* TiZr₂TaSi₄ (Pmm2), +2.4% uniaxial strain along [010], other dimensions held: PET-OMAD-S (machine-learned potential) strain energy 7.103 meV/atom, uniaxial stress (tension positive) 5.799 GPa
* 1T-TiTe2 (P-3m1), -2.4% biaxial strain in the (0001) plane, other dimensions held: r²SCAN+D3(BJ) minimum optical phonon frequency ω_min at the Γ point (imaginary modes negative) 105.3 cm-1
* CuZnTi₂O₆ (R3): MACE-MPA-0 (machine-learned potential) (remark: without LO-TO splitting) highest Γ-point phonon frequency 760 cm-1
* MgPbO₂ (P4mm): HSE06@PBE calculated band gap 2.7 eV
* AuInO₂ (R3̄m): LDA Debye characteristic temperature from elastic data 249.4 K
* TiSO₅ (Pnma), at 1.5 GPa: PBEsol0 calculated band gap 4.4 eV
* Rb₂Zn₃GeAs₄ (C222), -2% biaxial strain in the (001) plane: PBEsol strain energy 3.263 meV/atom, average in-plane stress (tensile positive) -1.049 GPa
* KCuO (I4/mmm): PBEsol D_calc 3.453 g/cm3, mean nearest-neighbour distance 2.100 angstrom, length of lattice vector a 9.160 angstrom, c-axis lattice parameter 5.440 angstrom, ⟨d⟩ from the K site to its 4 NNs 2.699 angstrom [experimental value: a = 9.35, c = 5.44 Å (diffraction); KCuO (KAgO type, I-4m2): density = 3.32 g/cm³ (X-ray density)]
* WMo₂ (P3̄m1), -0.5% biaxial strain in the (0001) plane: r2SCAN mean atomic volume 16 A^3/atom
* LiBiTiSnO6 (R3), +2.25% uniaxial strain along [11-20]: PBE CBM effective mass 1.78 mₑ
* Na₂CoGeO₄ (Pmn2₁), -1% biaxial strain in the (100) plane: PBEsol length of lattice vector a 6.408 angstrom, b 6.147 angstrom, c-axis lattice parameter 5.300 angstrom, D_calc 3.842 g/cm3, mean nearest-neighbour distance 1.905 angstrom, smallest first-neighbour distance of germanium 1.760 angstrom
* Ag2TaNbO6 (Amm2): HSE06@PBE calculated smallest valence-to-conduction band gap at the same k-point 3.327 eV